| Compound | Space group | experiment | Method | Remark | Highest zone-center phonon [cm-1] |
|---|---|---|---|---|---|
| Na11LiAl4F24 | R-3, No. 148 | - | DFT (r2SCAN) | without LO-TO splitting | 647 |
| NiTiO3 (nickel titanate) | R3c, No. 161 | NiTiO3 (R-3): highest zone-centre phonon 705 cm⁻¹ (powder, Raman spectroscopy) | DFT (r2SCAN) | without LO-TO splitting | 762 |